Relaxed structures from a DFT study of Ca on Ta's site in LiTaO3 (R3c)

They can include metastable forms and reference structures, such as a clean host or a free molecule. Learned potentials proposed many of the starting structures, and made any amorphous part.

A periodic cell (CaLi38O114Ta37, charge -2, atomic moments summing to 0.8 μB), relaxed in r2SCAN:
190
Lattice="7.706 10.3812 4.6005 12.8434 -1.483 -4.6005 -5.1374 11.8642 -4.6005" pbc="T T T"
Li 7.686 10.376 -9.028
O 6 10.46 -7.655
O 8.466 8.874 -7.645
O 8.612 11.785 -7.63
Li 5.139 8.879 -6.911
Li 10.237 8.954 -6.829
Li 7.665 13.29 -6.823
Ta 10.263 5.943 -6.171
Ta 2.578 10.391 -6.172
Ta 10.266 14.82 -6.173
Ca 7.668 10.362 -6.135
O 12.199 3.011 -5.217
O 9.27 4.606 -5.213
O 6.789 5.702 -5.239
O 11.921 5.71 -5.226
O 9.633 7.448 -5.192
O 4.536 7.483 -5.222
O 6.494 8.656 -5.206
O 11.931 8.997 -5.179
O 1.564 9.073 -5.212
O -0.934 10.177 -5.222
O 4.203 10.183 -5.182
O 9.618 10.189 -5.154
O 1.922 11.924 -5.216
O 12.208 11.899 -5.215
O 4.131 13.53 -5.212
O 9.272 13.527 -5.189
O 11.924 14.625 -5.217
O 6.783 14.752 -5.179
O 9.645 16.367 -5.215
O 11.84 17.977 -5.219
O 6.896 12.151 -5.145
Li -0.013 11.867 -4.552
Li 5.099 11.895 -4.568
Li 10.278 11.878 -4.562
Li 12.847 16.337 -4.591
Li 10.274 2.958 -4.548
Li 7.741 7.31 -4.531
Li 2.513 7.419 -4.512
Li 12.828 7.385 -4.525
Li 7.731 16.335 -4.53
Ta 10.265 -0.015 -3.864
Ta 7.7 4.43 -3.872
Ta 12.832 4.444 -3.864
Ta -0.024 8.878 -3.892
Ta 10.247 8.974 -3.897
Ta 7.652 13.304 -3.896
Ta 12.837 13.322 -3.901
Ta -2.604 13.355 -3.86
Ta 2.556 13.352 -3.872
Ta 10.252 17.824 -3.89
Ta 15.446 17.804 -3.887
Ta 5.086 8.908 -3.784
O 13.762 17.567 -2.958
O 8.59 -0.183 -2.919
O 5.797 1.54 -2.914
O 10.903 1.547 -2.91
O 3.58 3.146 -2.929
O 8.698 3.134 -2.91
O 13.836 3.124 -2.905
O 6.049 4.254 -2.927
O 11.176 4.256 -2.929
O 3.203 5.998 -2.922
O 8.31 6.003 -2.934
O 13.502 5.968 -2.921
O 0.979 7.564 -2.915
O 11.317 7.556 -2.912
O -1.657 8.694 -2.911
O 3.405 8.695 -2.913
O 8.579 8.7 -2.943
O 13.793 8.699 -2.898
O 0.636 10.43 -2.933
O 5.827 10.438 -2.941
O 16.052 10.443 -2.933
O -1.555 12.032 -2.911
O 3.59 12.024 -2.929
O 8.711 12.032 -2.902
O 13.84 12.017 -2.929
O 0.929 13.143 -2.91
O 11.197 13.139 -2.921
O 16.318 13.158 -2.918
O -1.907 14.901 -2.924
O 3.222 14.878 -2.925
O 8.34 14.945 -2.915
O 13.492 14.862 -2.922
O 16.422 16.435 -2.93
O 0.988 16.456 -2.925
O 6.111 16.506 -2.89
O 11.274 16.498 -2.917
O 3.474 17.585 -2.937
O 8.616 17.624 -2.919
O 10.911 19.346 -2.918
O 6.039 7.58 -2.786
O 10.96 10.404 -2.808
O 6.053 13.212 -2.803
Li -0.017 5.926 -2.251
Li 15.409 5.943 -2.25
Li 10.259 5.956 -2.282
Li 2.542 10.403 -2.253
Li -0.007 14.815 -2.273
Li 10.256 14.841 -2.291
Li 15.422 14.827 -2.26
Li 7.687 19.284 -2.26
Li 7.714 1.493 -2.249
Li 5.104 5.913 -2.231
Li 7.721 10.396 -2.224
Li 12.864 10.375 -2.23
Li 5.124 14.869 -2.234
Ta 0.01 2.963 -1.566
Ta 5.135 2.963 -1.57
Ta 10.3 2.973 -1.555
Ta 2.538 7.405 -1.554
Ta 7.687 7.425 -1.568
Ta 12.799 7.424 -1.599
Ta 17.975 7.44 -1.571
Ta -0.017 11.817 -1.575
Ta 5.133 11.905 -1.564
Ta 10.283 11.864 -1.57
Ta 15.412 11.868 -1.575
Ta 2.562 16.314 -1.581
Ta 7.717 16.284 -1.601
Ta 12.876 16.289 -1.633
Ta 5.123 20.76 -1.577
O 1.686 2.782 -0.671
O 17.286 8.983 -0.683
O 1.903 17.825 -0.66
O 4.133 19.385 -0.689
O 1.936 0.052 -0.631
O 4.152 1.645 -0.642
O 6.789 2.774 -0.613
O 4.494 4.513 -0.629
O 9.609 4.524 -0.637
O 1.557 6.067 -0.614
O 6.714 6.093 -0.59
O 11.84 6.09 -0.606
O 4.192 7.204 -0.612
O 9.347 7.23 -0.629
O 14.489 7.202 -0.629
O 1.904 8.937 -0.605
O 7.061 8.961 -0.606
O 12.209 8.954 -0.605
O 4.139 10.53 -0.637
O 14.397 10.548 -0.623
O 9.263 10.554 -0.608
O 19.532 10.56 -0.629
O 1.666 11.655 -0.642
O 6.779 11.663 -0.61
O 11.921 11.691 -0.584
O 17.049 11.687 -0.645
O 4.462 13.383 -0.579
O 9.632 13.415 -0.617
O 14.75 13.396 -0.618
O 1.565 14.979 -0.624
O 6.691 15.005 -0.603
O 11.836 15.025 -0.629
O 4.214 16.094 -0.626
O 9.354 16.129 -0.608
O 7.064 17.861 -0.626
O 1.643 20.545 -0.645
Li 2.582 4.44 0.048
Li 7.711 4.453 0.042
Li 10.278 8.906 0.042
Li 15.392 8.902 0.027
Li 2.551 13.341 0.047
Li 7.701 13.358 0.041
Li 5.142 17.779 0.02
Li 5.128 8.895 0.052
Li 12.834 13.367 0.056
Ta 5.133 5.934 0.735
Ta 10.266 5.939 0.714
Ta 2.572 10.388 0.716
Ta 7.7 10.391 0.735
Ta 12.841 10.39 0.737
Ta 5.135 14.84 0.742
Ta 10.265 14.84 0.717
O 3.484 5.737 1.687
O 5.773 7.473 1.67
O 10.914 7.483 1.653
O 3.578 9.055 1.655
O 8.699 9.063 1.681
O 13.833 9.065 1.695
O 6.051 10.194 1.68
O 11.188 10.182 1.677
O 8.355 11.925 1.678
O 6.141 13.511 1.677
O 8.62 14.637 1.671
O 5.788 16.36 1.687
Li 7.693 7.408 2.342
Li 5.126 11.878 2.358
Li 10.283 11.878 2.357

A periodic cell (CaLi38O114Ta37, atomic moments summing to 0.9 μB), relaxed in r2SCAN with forces of up to 0.10 eV/Å left:
190
Lattice="7.706 10.3812 4.6005 12.8434 -1.483 -4.6005 -5.1374 11.8642 -4.6005" pbc="T T T"
O 8.545 8.885 -7.66
O 5.981 10.434 -7.698
O 8.612 11.932 -7.738
Li 10.378 8.839 -7.165
Li 5.067 8.874 -7.013
Li 7.677 13.394 -6.863
Ca 7.716 10.512 -6.402
Ta 10.272 5.916 -6.201
Ta 2.602 10.388 -6.192
Ta 10.275 14.819 -6.179
O 12.213 3.022 -5.225
O 9.274 4.622 -5.204
O 6.814 5.703 -5.223
O 11.918 5.747 -5.213
O 4.617 7.518 -5.206
O 9.605 7.5 -5.212
O 1.61 9.071 -5.196
O 11.698 9.122 -5.25
O 4.285 10.143 -5.243
O -0.93 10.175 -5.216
O 1.945 11.903 -5.219
O 12.186 11.947 -5.223
O 6.911 12.139 -5.168
O 4.138 13.511 -5.194
O 9.287 13.512 -5.211
O 11.925 14.643 -5.208
O 6.796 14.742 -5.202
O 9.652 16.378 -5.222
O 11.853 17.969 -5.207
O 7.007 8.956 -4.872
Li 10.285 2.952 -4.556
Li 2.557 7.391 -4.572
Li 12.896 7.404 -4.595
Li 0.009 11.849 -4.616
Li 5.112 11.853 -4.571
Li 12.868 16.34 -4.59
Li 7.796 7.19 -4.505
Li 7.743 16.312 -4.532
Li 10.384 12.094 -4.388
O 7.973 9.756 -4.282
Ta 10.273 -0.006 -3.897
Ta 7.702 4.4 -3.859
Ta 12.819 4.446 -3.864
Ta 0.017 8.867 -3.912
Ta 7.624 13.315 -3.913
Ta -2.578 13.412 -3.925
Ta 2.562 13.354 -3.88
Ta 12.875 13.37 -3.881
Ta 10.282 17.774 -3.865
Ta 15.457 17.824 -3.88
Ta 10.352 8.73 -3.816
Ta 5.055 8.899 -3.794
O 5.774 1.53 -2.956
O 3.586 3.133 -2.957
O 10.809 10.435 -3.047
O -1.886 14.932 -2.952
O 8.599 -0.192 -2.935
O 10.911 1.535 -2.918
O 8.7 3.103 -2.904
O 13.837 3.146 -2.904
O 11.171 4.243 -2.931
O 6.047 4.25 -2.923
O 3.217 6 -2.928
O 8.311 5.962 -2.912
O 13.5 5.969 -2.908
O 11.303 7.471 -2.905
O 1.014 7.565 -2.917
O -1.632 8.649 -2.936
O 3.445 8.726 -2.878
O 13.727 8.674 -2.937
O 0.578 10.435 -2.915
O 5.738 10.448 -2.909
O 16.026 10.436 -2.94
O 3.547 12.029 -2.906
O 13.838 12.022 -2.929
O -1.648 12.066 -2.887
O 8.711 12.061 -2.93
O 0.892 13.143 -2.929
O 11.215 13.145 -2.92
O 16.318 13.159 -2.905
O 3.2 14.877 -2.926
O 8.355 14.941 -2.931
O 13.514 14.9 -2.919
O 0.981 16.459 -2.893
O 6.125 16.476 -2.889
O 11.302 16.491 -2.894
O 16.421 16.455 -2.917
O 3.487 17.569 -2.916
O 8.633 17.614 -2.928
O 13.802 17.626 -2.898
O 10.911 19.333 -2.924
O 6.107 7.591 -2.83
O 6.04 13.203 -2.818
O 8.786 8.564 -2.703
Li 7.694 1.475 -2.269
Li -0.009 5.925 -2.269
Li 15.436 5.908 -2.266
Li 7.691 10.398 -2.321
Li 12.831 10.386 -2.27
Li -0.003 14.84 -2.266
Li 10.27 14.835 -2.286
Li 7.702 19.259 -2.265
Li 5.104 5.907 -2.233
Li 10.221 5.861 -2.192
Li 2.496 10.413 -2.217
Li 15.428 14.84 -2.246
Li 5.118 14.863 -2.238
Ta 10.294 2.949 -1.556
Ta 0.014 2.975 -1.595
Ta 5.131 2.97 -1.589
Ta 17.976 7.431 -1.576
Ta -0.039 11.903 -1.612
Ta 5.12 11.89 -1.568
Ta 10.249 11.864 -1.586
Ta 15.405 11.862 -1.577
Ta 2.569 16.327 -1.569
Ta 7.722 16.262 -1.607
Ta 12.892 16.319 -1.583
Ta 5.138 20.763 -1.595
Ta 2.548 7.385 -1.547
Ta 7.656 7.368 -1.509
Ta 12.908 7.387 -1.536
O 1.942 0.064 -0.661
O 4.164 1.625 -0.661
O 1.717 2.811 -0.743
O 17.289 8.983 -0.704
O 19.534 10.567 -0.657
O 11.915 11.614 -0.673
O 17.048 11.68 -0.651
O 4.143 19.397 -0.692
O 1.65 20.548 -0.65
O 6.784 2.749 -0.634
O 4.482 4.494 -0.627
O 9.629 4.501 -0.632
O 6.702 6.016 -0.575
O 1.56 6.076 -0.605
O 11.86 6.09 -0.6
O 4.212 7.196 -0.622
O 9.33 7.173 -0.576
O 14.535 7.232 -0.606
O 1.906 8.931 -0.616
O 7.033 8.921 -0.591
O 12.195 8.923 -0.643
O 9.257 10.538 -0.637
O 14.405 10.522 -0.634
O 4.096 10.554 -0.614
O 1.577 11.628 -0.622
O 6.767 11.647 -0.621
O 4.454 13.392 -0.578
O 9.641 13.394 -0.625
O 14.744 13.386 -0.613
O 1.573 14.978 -0.614
O 6.7 15.005 -0.595
O 11.857 15.027 -0.621
O 4.222 16.1 -0.621
O 9.378 16.117 -0.628
O 1.918 17.837 -0.632
O 7.097 17.86 -0.643
Li 2.574 4.459 0.041
Li 10.265 8.881 0.034
Li 15.434 8.918 0.046
Li 7.696 13.348 0.037
Li 12.814 13.335 0.032
Li 5.172 17.794 -0.018
Li 7.721 4.415 0.053
Li 5.109 8.895 0.06
Li 2.539 13.322 0.051
Ta 5.126 5.917 0.748
Ta 10.277 5.924 0.734
Ta 2.56 10.374 0.725
Ta 7.695 10.379 0.714
Ta 12.85 10.366 0.713
Ta 5.118 14.824 0.73
Ta 10.275 14.845 0.709
O 11.194 10.167 1.648
O 8.619 14.647 1.647
O 3.474 5.742 1.681
O 5.77 7.461 1.672
O 10.929 7.467 1.662
O 3.557 9.046 1.666
O 8.708 9.061 1.665
O 13.845 9.055 1.697
O 6.05 10.177 1.671
O 8.342 11.919 1.654
O 6.145 13.517 1.669
O 5.775 16.354 1.71
Li 5.125 11.865 2.34
Li 10.272 11.869 2.314
Li 7.704 7.419 2.353
Li 7.719 10.381 4.554

A periodic cell (CaLi38O114Ta37, charge +1), relaxed in r2SCAN:
190
Lattice="7.706 10.3812 4.6005 12.8434 -1.483 -4.6005 -5.1374 11.8642 -4.6005" pbc="T T T"
O 6.052 10.434 -7.648
O 8.613 11.712 -7.63
O 8.591 8.608 -7.315
Li 5.05 8.852 -7.195
Li 10.492 8.936 -6.807
Li 7.692 13.275 -6.837
Ta 10.34 5.724 -6.351
Ta 2.579 10.358 -6.227
Ta 10.266 14.8 -6.19
Ca 7.68 10.401 -6.091
O 8.271 8.016 -6.024
O 9.481 7.517 -5.4
O 4.313 10.134 -5.267
O 12.186 3.013 -5.237
O 9.271 4.605 -5.241
O 6.781 5.687 -5.228
O 11.873 5.721 -5.222
O 4.621 7.539 -5.235
O 11.893 8.983 -5.223
O 1.613 9.051 -5.202
O -0.927 10.154 -5.222
O 1.941 11.882 -5.216
O 12.217 11.892 -5.205
O 4.132 13.507 -5.218
O 9.268 13.521 -5.205
O 11.916 14.598 -5.23
O 6.775 14.745 -5.163
O 9.643 16.355 -5.229
O 11.858 17.963 -5.21
O 9.638 10.229 -5.134
O 6.903 12.151 -5.142
Li 2.487 7.359 -4.581
Li -0.026 11.843 -4.554
Li 5.108 11.88 -4.591
Li 10.287 11.941 -4.592
Li 12.739 16.271 -4.595
Li 12.79 -1.391 -4.546
Li 10.27 2.924 -4.524
Li 12.803 7.381 -4.545
Li 7.722 16.323 -4.549
Li 7.623 7.168 -4.311
Ta 15.366 17.56 -4.045
Ta 10.295 -0.027 -3.851
Ta 7.705 4.394 -3.872
Ta 0.006 8.869 -3.897
Ta -2.601 13.334 -3.865
Ta 2.551 13.289 -3.916
Ta 7.66 13.303 -3.891
Ta 12.848 13.329 -3.884
Ta 10.222 17.793 -3.923
Ta 12.808 4.421 -3.849
Ta 4.916 8.902 -3.801
Ta 10.319 9.081 -3.845
O 11.296 7.547 -2.971
O 6.157 7.655 -3.027
O 8.627 8.695 -2.982
O 5.819 10.413 -3.002
O 3.589 11.989 -2.951
O 16.435 16.331 -3.017
O 1.009 16.448 -2.968
O 10.886 19.345 -2.966
O 8.622 -0.199 -2.91
O 5.801 1.524 -2.91
O 10.922 1.531 -2.906
O 3.586 3.145 -2.93
O 8.709 3.108 -2.918
O 13.817 3.109 -2.907
O 6.059 4.235 -2.925
O 11.16 4.239 -2.927
O 3.225 6.028 -2.935
O 8.325 5.981 -2.947
O 13.48 5.952 -2.934
O 1.003 7.55 -2.909
O -1.638 8.645 -2.925
O 13.785 8.691 -2.903
O 3.374 8.764 -2.856
O 0.631 10.415 -2.93
O 16.056 10.42 -2.928
O -1.533 12.028 -2.923
O 8.735 12.031 -2.9
O 13.86 12.023 -2.932
O 0.941 13.128 -2.906
O 11.21 13.146 -2.906
O 16.339 13.134 -2.922
O 3.245 14.836 -2.937
O -1.923 14.89 -2.934
O 8.355 14.934 -2.92
O 13.487 14.89 -2.935
O 6.112 16.491 -2.897
O 11.29 16.52 -2.919
O 3.472 17.581 -2.931
O 8.61 17.607 -2.93
O 13.808 17.603 -2.929
O 11.029 10.432 -2.781
O 6.062 13.182 -2.806
Li 7.725 1.483 -2.279
Li 0.051 5.873 -2.274
Li 5.155 5.93 -2.266
Li 10.254 5.937 -2.304
Li 15.396 5.939 -2.268
Li -0.022 14.813 -2.285
Li 5.169 14.837 -2.297
Li 10.264 14.861 -2.293
Li 7.674 19.258 -2.277
Li 2.498 10.44 -2.188
Li 7.728 10.382 -2.247
Li 12.917 10.385 -2.204
Li 15.388 14.776 -2.237
Ta 2.597 16.194 -1.676
Ta 5.132 2.95 -1.567
Ta 0.012 2.963 -1.576
Ta 7.719 7.442 -1.584
Ta 12.782 7.419 -1.621
Ta 18.001 7.413 -1.563
Ta 0.003 11.839 -1.572
Ta 5.156 11.822 -1.618
Ta 15.434 11.845 -1.572
Ta 7.722 16.264 -1.603
Ta 12.863 16.305 -1.608
Ta 5.138 20.765 -1.585
Ta 10.301 2.96 -1.543
Ta 2.509 7.363 -1.516
Ta 10.274 11.904 -1.544
O 4.137 1.624 -0.651
O 1.671 2.757 -0.664
O 6.676 6.125 -0.674
O 14.472 7.179 -0.66
O 17.325 8.95 -0.669
O 1.854 17.757 -0.668
O 1.908 0.015 -0.602
O 6.787 2.745 -0.613
O 4.494 4.497 -0.628
O 9.593 4.507 -0.633
O 1.541 6.033 -0.609
O 11.817 6.089 -0.626
O 4.2 7.211 -0.629
O 9.341 7.232 -0.634
O 1.897 8.903 -0.576
O 12.207 8.938 -0.602
O 7.058 8.958 -0.64
O 4.135 10.51 -0.642
O 14.396 10.535 -0.625
O 9.278 10.551 -0.617
O 19.533 10.56 -0.637
O 1.668 11.623 -0.639
O 6.782 11.63 -0.631
O 11.919 11.691 -0.56
O 17.058 11.654 -0.63
O 4.448 13.329 -0.61
O 9.631 13.426 -0.6
O 14.767 13.384 -0.629
O 1.564 14.968 -0.641
O 6.687 14.973 -0.63
O 11.839 15.035 -0.622
O 4.213 16.069 -0.649
O 9.356 16.114 -0.612
O 7.089 17.848 -0.635
O 4.114 19.416 -0.634
O 1.681 20.535 -0.574
Li 7.685 4.462 -0.054
Li 5.172 17.761 -0.124
Li 10.283 8.9 0.049
Li 15.4 8.871 -0.023
Li 7.712 13.341 0.032
Li 2.583 4.407 0.051
Li 5.138 8.889 0.064
Li 2.519 13.297 0.051
Li 12.843 13.364 0.056
Ta 5.127 5.929 0.718
Ta 10.273 5.915 0.708
Ta 2.581 10.357 0.732
Ta 7.716 10.387 0.727
Ta 12.841 10.394 0.728
Ta 5.104 14.704 0.651
Ta 10.284 14.851 0.733
O 5.848 16.275 1.644
O 3.487 5.73 1.673
O 5.798 7.45 1.676
O 10.898 7.456 1.672
O 3.601 9.044 1.677
O 8.715 9.05 1.666
O 13.848 9.059 1.711
O 6.079 10.161 1.689
O 11.195 10.167 1.694
O 8.359 11.916 1.669
O 6.148 13.475 1.651
O 8.636 14.631 1.679
Li 7.724 7.413 2.203
Li 10.288 11.888 2.344
Li 5.144 11.837 2.375

A periodic cell (CaLi16O48Ta15, charge +3), relaxed in HSE06 with forces of up to 0.18 eV/Å left:
80
Lattice="5.1374 -8.8982 0 -5.1374 -8.8982 0 -5.1374 -2.9661 -9.201" pbc="T T T"
Li -0.074 -11.787 -9.175
Li -5.175 -11.851 -9.102
Ta -5.128 -6.138 -8.628
Ta -5.07 -14.808 -8.474
Ta -2.568 -10.444 -8.489
Ta -7.759 -10.401 -8.445
O -1.622 -11.808 -7.717
O -6.732 -15.127 -7.586
O -1.58 -15.063 -7.583
O -4.069 -7.322 -7.57
O -4.147 -19.433 -7.459
O -4.061 -16.098 -7.5
O -6.671 -11.648 -7.486
O -4.168 -10.58 -7.451
O -6.972 -8.852 -7.514
O -1.81 -8.921 -7.483
O -4.539 -13.288 -7.434
O -4.185 -4.684 -7.254
Li -2.574 -13.4 -7.171
Li -7.353 -13.399 -7.117
Li -5.026 -17.859 -6.82
Li -5.058 -8.906 -6.849
Ta -2.45 -16.415 -6.311
Ta -2.446 -7.573 -6.322
Ca -0.173 -11.88 -6.091
Ta -5.123 -11.777 -6.132
O -4.4 -5.219 -5.959
O -3.187 -5.682 -5.439
O -2.892 -14.563 -5.323
O -1.691 -13.739 -5.337
O -3.586 -17.459 -5.208
O -6.294 -13.06 -5.2
O -5.775 -10.264 -5.177
O -3.56 -8.658 -5.217
O -6.059 -7.627 -5.189
O -0.776 -10.072 -5.111
O -0.988 -7.432 -5.139
O -3.578 -11.997 -5.05
Li -2.602 -10.279 -4.519
Li -0.04 -5.917 -4.464
Li -2.462 -18.876 -4.393
Li -0.333 -14.889 -4.371
Ta -0.052 -8.899 -3.888
Ta -5.069 -8.841 -3.868
Ta -2.437 -4.478 -3.717
Ta -2.69 -13.187 -3.65
O 0.895 -13.442 -3.157
O 1.089 -10.157 -2.977
O -4.505 -7.249 -2.954
O 0.679 -7.236 -2.954
O -1.575 -17.974 -2.879
O -4.353 -13.497 -2.886
O -1.85 -11.724 -2.877
O -4.056 -10.129 -2.902
O -1.924 -2.891 -2.896
O -1.62 -14.557 -2.831
O -1.599 -9.003 -2.755
O -1.61 -5.816 -2.838
Li -2.53 -16.276 -2.348
Li -5.129 -11.728 -2.301
Li 0.082 -11.812 -2.247
Li -2.603 -7.388 -2.188
Ta 0.003 -14.804 -1.555
Ta 2.607 -10.309 -1.554
Ta -2.523 -10.285 -1.523
Ta 0.084 -6.077 -1.533
O -0.543 -13.222 -0.665
O 1.888 -8.786 -0.663
O -0.989 -16.084 -0.625
O -3.563 -11.664 -0.628
O 1.59 -11.627 -0.614
O -0.974 -7.277 -0.588
O -3.473 -6.115 -0.633
O 1.684 -6.089 -0.576
O -0.657 -4.449 -0.637
O -0.895 -1.693 -0.592
O -0.933 -10.541 -0.528
O -3.262 -8.837 -0.532
Li 2.555 -13.327 -0.056
Li -2.47 -13.282 -0.049

A periodic cell (CaLi16O48Ta15, charge +1), relaxed in HSE06 with forces of up to 0.19 eV/Å left:
80
Lattice="5.1374 -8.8982 0 -5.1374 -8.8982 0 -5.1374 -2.9661 -9.201" pbc="T T T"
Li -5.103 -3.074 -9.158
Ta -5.103 -14.847 -8.517
Ta -7.723 -10.346 -8.46
Ta -5.122 -5.945 -8.523
Ta -2.549 -10.427 -8.44
O -4.4 -4.439 -7.746
O -4.19 -19.257 -7.616
O -6.769 -15.075 -7.609
O -4.553 -13.259 -7.572
O -1.742 -11.815 -7.586
O -7.02 -8.787 -7.556
O -4.106 -16.081 -7.492
O -1.618 -14.994 -7.538
O -4.24 -10.553 -7.509
O -1.928 -8.865 -7.474
O -4.12 -7.236 -7.516
Li -7.68 -13.416 -7.393
O -6.788 -11.669 -7.391
Li -2.663 -13.404 -6.999
Li -5.127 -8.833 -6.918
Li 0.013 -8.888 -6.809
Ca 0.026 -11.827 -6.285
Ta -2.507 -16.309 -6.226
Ta -5.07 -11.806 -6.229
Ta -2.523 -7.407 -6.241
O -6.02 -7.658 -5.253
O -3.166 -5.716 -5.331
O -3.551 -17.515 -5.205
O -3.001 -14.682 -5.24
O -6.004 -13.218 -5.195
O -3.449 -12.092 -5.242
O -5.74 -10.34 -5.195
O -0.715 -10.101 -5.167
O -3.544 -8.634 -5.186
O -0.929 -7.463 -5.212
O -0.649 -13.349 -4.744
Li -4.952 -6.186 -4.676
Li -4.888 -14.943 -4.605
Li -2.524 -10.374 -4.595
Li -2.474 -18.99 -4.425
O 0.296 -12.668 -3.953
Ta -2.262 -4.618 -3.958
Ta -5.105 -8.905 -3.895
Ta -0.089 -8.89 -3.922
Ta -2.642 -13.348 -3.782
O 0.94 -13.589 -3.089
O -2.097 -2.923 -3.125
O -1.629 -18.004 -2.951
O -4.544 -7.312 -2.952
O 0.644 -7.253 -2.953
O -4.273 -13.524 -2.923
O -1.966 -11.77 -2.947
O -4.13 -10.186 -2.911
O 1.008 -10.127 -2.936
O -1.654 -9.037 -2.842
O -1.597 -5.851 -2.841
O -1.667 -14.641 -2.738
Li 2.495 -7.457 -2.337
Li -0.097 -11.648 -2.203
Li -2.619 -7.441 -2.173
Li -0.009 -2.958 -2.208
Ta -2.586 -10.361 -1.586
Ta 2.544 -10.356 -1.618
Ta -0.077 -14.924 -1.519
Ta 0.074 -6.01 -1.513
O -3.555 -11.728 -0.687
O 1.555 -11.691 -0.669
O 1.925 -8.833 -0.666
O -3.47 -6.121 -0.726
O -0.623 -4.419 -0.682
O -0.942 -1.757 -0.738
O -0.584 -13.309 -0.639
O -0.932 -10.603 -0.64
O -3.184 -8.837 -0.594
O -0.949 -7.276 -0.576
O 1.692 -6.134 -0.587
O -0.966 -16.214 -0.545
Li 0.005 -8.94 -0.069
Li -2.516 -4.455 -0.073
Li -2.543 -13.328 -0.014

A periodic cell (CaLi16O48Ta15, net moment 1 μB), relaxed in HSE06 with forces of up to 0.35 eV/Å left:
80
Lattice="5.1374 -8.8982 0 -5.1374 -8.8982 0 -5.1374 -2.9661 -9.201" pbc="T T T"
Li -7.682 -16.306 -9.182
Ta -5.116 -14.85 -8.513
Ta -2.579 -10.416 -8.472
Ta -7.697 -10.335 -8.465
Ta -5.108 -5.941 -8.529
O -4.369 -4.441 -7.759
O -1.801 -11.845 -7.654
O -4.159 -19.183 -7.612
O -6.771 -15.07 -7.57
O -4.088 -16.074 -7.49
O -1.6 -14.995 -7.537
O -4.571 -13.284 -7.527
O -4.253 -10.579 -7.52
O -1.947 -8.872 -7.474
O -6.984 -8.79 -7.536
O -4.117 -7.24 -7.526
O -6.771 -11.681 -7.429
Li -7.665 -13.416 -7.255
Li -2.691 -13.416 -7.016
Li -5.104 -8.87 -6.903
Li 0.007 -8.837 -6.827
Ca -0.029 -11.753 -6.457
Ta -2.491 -16.305 -6.217
Ta -5.136 -11.846 -6.189
Ta -2.541 -7.405 -6.213
O -3.212 -5.784 -5.26
O -3.533 -17.521 -5.205
O -3.015 -14.684 -5.243
O -6.183 -13.119 -5.184
O -3.48 -12.098 -5.227
O -5.753 -10.315 -5.213
O -0.728 -10.074 -5.197
O -3.544 -8.671 -5.194
O -6.014 -7.625 -5.223
O -0.929 -7.466 -5.216
O -0.69 -13.268 -4.874
Li -5.019 -14.875 -4.561
Li -2.531 -10.38 -4.605
Li -5.018 -6.125 -4.557
Li -2.465 -19.017 -4.414
O 0.228 -12.469 -4.345
Ta -5.099 -8.913 -3.886
Ta -0.07 -8.895 -3.932
Ta -2.649 -13.351 -3.797
Ta -2.474 -4.618 -3.819
O -2.086 -2.898 -3.076
O -1.627 -18.008 -2.952
O -1.941 -11.783 -2.961
O 1.006 -10.155 -2.959
O 0.659 -7.256 -2.964
O -4.269 -13.515 -2.926
O -4.12 -10.201 -2.913
O -4.529 -7.372 -2.914
O -1.549 -5.847 -2.878
O -1.596 -14.618 -2.81
O 1.077 -13.679 -2.758
O -1.633 -9.044 -2.846
Li 0.002 -11.835 -2.411
Li 2.538 -7.438 -2.332
Li -2.592 -7.456 -2.174
Li -0.024 -2.964 -2.226
Ta -2.55 -10.375 -1.591
Ta 2.534 -10.358 -1.618
Ta -0.001 -14.877 -1.525
Ta 0.071 -6.009 -1.536
O -3.544 -11.737 -0.7
O 1.89 -8.818 -0.711
O -3.429 -6.159 -0.668
O -0.622 -4.418 -0.689
O -0.942 -1.749 -0.738
O -0.976 -16.197 -0.571
O -0.609 -13.336 -0.574
O 1.568 -11.674 -0.628
O -0.922 -10.609 -0.622
O -3.161 -8.85 -0.604
O -0.934 -7.274 -0.589
O 1.695 -6.112 -0.613
Li -5.106 -9.003 -0.113
Li -2.511 -4.445 -0.07
Li 0.005 -8.931 -0.017
